Calculated properties

crystal & symmetry & case & experiment & functional & result \\
\hline
In2Al3PAs4 & Imm2, no. 44 & +3% biaxial strain in the (001) plane & - & evGW@r2SCAN & calculated smallest direct gap 1.836 eV \\
SrRu2S6 & P-31m, no. 162 & - & - & HSE06 & calculated smallest direct gap 1.343 eV; median energy of the optical transitions 3.609 eV \\
Hf2Sn2S5Se3 & P3m1, no. 156 & - & - & PBE0-1/3 & calculated smallest direct gap 3.402 eV \\
α-germanium monoselenide & Pnma, no. 62 & +0.75% uniaxial strain along [010] & unstrained GeSe (Pnma): smallest direct gap 1.15 eV (single crystal, room-temperature absorption) & HSE06 & calculated smallest direct gap 1.452 eV \\
PbBeZn2S4 & P3m1, no. 156 & - & - & PBEsol & calculated smallest direct gap 1.103 eV \\
monoclinic AgCNS & - & -1.5% uniaxial strain along [100] & - & HSE06 & calculated smallest direct gap 3.830 eV \\
corundum-type Mg4Ta2O9 & - & -2% biaxial strain in the (11-20) plane & - & rev-vdW-DF2 & calculated smallest direct gap 4.189 eV \\
C9H5N & P-1 & - & - & r2SCAN+D3(BJ) & calculated smallest direct gap 3.163 eV \\
Rb2PbCd2Se4 & C2/m, no. 12 & at 2 GPa & - & HSE06 & calculated smallest direct gap 2.542 eV; median energy of the optical transitions 5.323 eV \\
Ba2LuBiO6 & C2/m, no. 12 & - & - & HSE06 & calculated smallest direct gap 3.658 eV; energy relative to the R-3 structure -0.12 meV/atom \\
C7H5NO5 & P-1 & +1.6% biaxial strain in the (100) plane, other dimensions held & - & r2SCAN+rVV10 & calculated smallest direct gap 2.741 eV \\
Cs2ThCl6 & Fm-3m, no. 225 & - & - & DD-RSH-CAM & calculated smallest direct gap 8.651 eV \\
orthorhombic beryllium silicon nitride & - & - & - & HSE06 & calculated smallest direct gap 6.687 eV; hole mass (harmonic mean over directions) 0.786 m_e \\
As4S3Te3 & - & nanosheet, +1.5% biaxial strain in its plane & - & HSE06@PBE & calculated smallest direct gap 1.437 eV \\
CdGa4Sb4Se & R3m, no. 160 & -0.8% biaxial strain in the (0001) plane & - & r²SCAN & calculated smallest direct gap 0.405 eV \\
IrTe6Br3 & R-3c, no. 167 & on the lattice of IrTe6I3 & - & HSE06@PBE & calculated smallest direct gap 1.800 eV \\
Bi3InS6 & R3m, no. 160 & at 1 GPa & - & rMS-RPBEl & calculated smallest direct gap 0.969 eV \\
FeN3O3Br & P63mc, no. 186 & at 1 GPa & - & DD-r2SCANH & calculated smallest direct gap 3.810 eV \\
Sn2TiO4 & P42/mbc & -3% uniaxial strain along [110] & Sn2TiO4 (P42/mbc): optical gap 1.5 eV (roughly, the onset of the photovoltage, at an unstated temperature, by surface photovoltage spectroscopy, on a powder) & HSE06 & calculated smallest direct gap 1.951 eV \\
Li6MoO6 & R-3, no. 148 & - & - & HSE06 & calculated smallest direct gap 4.269 eV; hole mass (harmonic mean over directions) 2.198 m_e; shear modulus (Hill average) 42.33 GPa; Young's modulus (Hill average) 105.6 GPa; elastic constant C11 151.5 GPa; elastic constant C12 48.38 GPa \\
SrAu2S2 & P-3m1, no. 164 & - & - & r2SCAN50 & calculated smallest direct gap 2.431 eV \\
Al2TeS4 & C2/m & +4.5% shear strain between [010] and [100] & - & HSE06+D3 & calculated smallest direct gap 2.648 eV; hole mass (harmonic mean over directions) 0.963 m_e; energy relative to the unstrained cell 0.467 meV/atom; shear stress 0.134 GPa \\
Mg2Ge5ZnO8 & P4mm, no. 99 & - & - & TASK & calculated smallest direct gap 1.798 eV \\
YSc3O6 & R-3 & - & - & rSCAN & calculated smallest direct gap 4.696 eV \\
ZrSiC2 & P3m1, no. 156 & +1.5% biaxial strain in the (0001) plane & - & HSE06@PBE & calculated smallest direct gap 1.137 eV \\
Pb4Sn2S3Te3 & P3m1 & - & - & evGW@r2SCAN & calculated smallest direct gap 0.541 eV \\
C10H6S2 & P-1 & - & - & HSE06+D3 & calculated smallest direct gap 3.352 eV \\
Ge2Bi2S5 & P-3m1, no. 164 & +2.4% biaxial strain in the (0001) plane & - & GLLB-SC & calculated smallest direct gap 1.094 eV \\
CdH12TeO9 & R3, no. 146 & at 1.5 GPa & - & DSH & calculated smallest direct gap 7.916 eV \\
NaLiHfF6 & P312 & - & - & DD-PBE0 & calculated smallest direct gap 13.45 eV \\
C2H9N5S7 & P-1, no. 2 & - & - & HISS & calculated smallest direct gap 2.003 eV \\
Ag3TaSSe3 & R3m, no. 160 & +2% biaxial strain in the (11-20) plane, other dimensions held & - & LDA & calculated smallest direct gap 2.004 eV \\